cubic rubidium silver bismuth chloride Rb$_{2}$AgBiCl$_{6}$ (Fm$\bar{3}$m), using the Cs$_{2}$AgBiCl$_{6}$ cell parameters | HSE06@PBE | computed lowest direct bandgap: 3.918 eV
cubic ZnTe, -1% isotropic strain within the (110) plane | HSE06 hybrid DFT | computed lowest direct bandgap: 2.277 eV [experiment: unstrained ZnTe (cubic, F-43m): band gap = 2.25 eV (300 K)]
tetragonal indium aluminum antimonide In$_{2}$AlSb$_{3}$ (I$\bar{4}$m2), using the Ga$_{2}$AlSb$_{3}$ cell parameters | DFT (PBE) | computed lowest direct bandgap: 1.008 eV
zinc blende CdS (F$\bar{4}$3m) | DFT-LDA | computed lowest direct bandgap: 0.860 eV [experiment: band gap = 2.41 eV (cubic)]
zinc blende GaP | DFT (PBE) | computed lowest direct bandgap: 1.876 eV [experiment: smallest direct gap = 2.78 eV (E0 end point of the alloy series)]
tetragonal gallium aluminum antimonide Ga$_{2}$AlSb$_{3}$ (I$\bar{4}$m2) | DFT (PBE) | computed lowest direct bandgap: 0.458 eV
rock salt SrSe (Fm$\bar{3}$m), under uniaxial strain of -2.4% in the [110] direction | PBE0@PBE | computed lowest direct bandgap: 4.273 eV [experiment: unstrained SrSe (NaCl type, Fm-3m): smallest direct gap = 4.47 eV (single crystal, 2 K, direct gap at X point)]
rhombohedral HfSiC$_{2}$ (R3m), -2.4% isotropic strain within the (0001) plane | DFT (PBEsol) | computed lowest direct bandgap: 1.121 eV
sphalerite (ZnS), under uniaxial strain of -1% in the [111] direction | PBE+D3(BJ) | computed lowest direct bandgap: 2.145 eV [experiment: unstrained ZnS (zincblende, F-43m): band gap = 3.8 eV (direct)]
wurtzite AlP (P6$_{3}$mc) | DFT (PBEsol) | computed lowest direct bandgap: 2.331 eV [experiment: AlP (zincblende, F-43m): smallest direct gap = 3.62 eV (298 K)]
BeTe (F-43m), +3.6% biaxial strain in the (110) plane | HSEsol | computed lowest direct bandgap: 3.691 eV [experiment: unstrained BeTe (F-43m): smallest direct gap = 4.1 eV (298 K)]
rhombohedral MgGeN$_{2}$ (R3m), +1.2% isotropic strain within the (0001) plane | HSE06@PBE | computed lowest direct bandgap: 1.303 eV [experiment: MgGeN2 (Pna21): band gap = 4.28 eV (film, optical transmittance)]
zinc blende ZnSe (F$\bar{4}$3m), under uniaxial strain of -1% in the [001] direction | HSE06@PBE | computed lowest direct bandgap: 2.348 eV [experiment: ZnSe (F-43m): band gap = 2.7 eV (p-type)]
rock-salt NaCl (Fm-3m) | PBE0@PBE | computed lowest direct bandgap: 7.257 eV [experiment: band gap = 8.4 eV (rocksalt, 80 K, direct, Γ15(3/2)-Γ1 interband threshold, optical absorption)]
In4As3Sb (I-42m) | HSE06 hybrid DFT | computed lowest direct bandgap: 0.339 eV
tetragonal Sn$_{2}$GeSi (P$\bar{4}$m2), under uniaxial strain of +1% in the [001] direction | B3LYP | computed lowest direct bandgap: 0.975 eV